## fcc Co
DFT (PBE) results
bulk modulus: 211 GPa
measured: bulk modulus 182 GPa (300 K)